[HSE06+SOC] CsSbS2 (P21/c), negative charge carriers (e⁻): maximum S²σ/τ at room temperature = 10 ×10¹⁰ W/(m K² s), maximum S²σ/τ at 600 K = 18 ×10¹⁰ W/(m K² s), maximum S²σ/τ at 900 K = 22 ×10¹⁰ W/(m K² s)
[r²SCAN and PBEsol+U] EuIr2P2 (P3221) (remark: signs depend on the cell's orientation): piezoelectric coefficient e11 = 0.87 C m⁻², piezoelectric coefficient e14 = -0.64 C m⁻²
[r²SCAN+U] Zn2GaV3O8 (R-3): mean onsite force constant of the zinc atoms = 163 N/m, mean onsite force constant of the gallium atoms = 271 N/m, mean onsite force constant of the vanadium atoms = 323 N/m, mean onsite force constant of the oxygen atoms = 224 N/m
[r²SCAN+rVV10] BiGaTe (Pm) (remark: without LO-TO splitting): maximum zone-center phonon frequency (no LO-TO splitting) = 231 cm⁻¹
[r²SCAN and r²SCAN+rVV10] C8H22Al2F2N2O8P2 (P-1): electronic part of the relative permittivity (εel) = 2.27, ε0 − ε∞ = 1.60, index of refraction = 1.51, Δn = 0.013, reflectance R (hν < Eg) = 0.041, electronic contribution to the polarizability = 29.9 Å³ per formula unit
[r²SCAN+SOC] Ca2NbN3 (C2/c), holes: absolute Seebeck coefficient S(T = 900 K) at doping level N = 1e+18 cm⁻³ = 611 μV/K, absolute Seebeck coefficient S(T = 900 K) at doping level N = 1e+19 cm⁻³ = 414 μV/K, absolute Seebeck coefficient S(T = 900 K) at doping level N = 1e+20 cm⁻³ = 224 μV/K, absolute Seebeck coefficient S(T = 900 K) at doping level N = 1e+21 cm⁻³ = 81 μV/K
[r2SCAN] VPd2 (Immm): percent change in lattice parameter a per 1% change in volume = 0.39, Δb/b (%) per 1% ΔV/V = 0.26, linear strain along c (%) per 1% increase in volume = 0.35
[r2SCAN] orthorhombic LaInO3 (Pnma): orientation-averaged linear expansion coefficient α(300 K) = 7.8 ppm/K, mean coefficient of linear thermal expansion from 300 to 1000 K = 8.9 ppm/K, full-QHA average linear expansion coefficient α at room temperature = 8.1 ppm/K, Grüneisen parameter γ at room temperature = 1.47, thermal pressure coefficient at room temperature = 3.6 MPa/K, relative volume increase due to zero-point motion = 0.60 % of volume [measured: linear thermal expansion coefficient 8.4 10⁻⁶/K (polycrystal, 300 to 1100 K, quartz dilatometer)]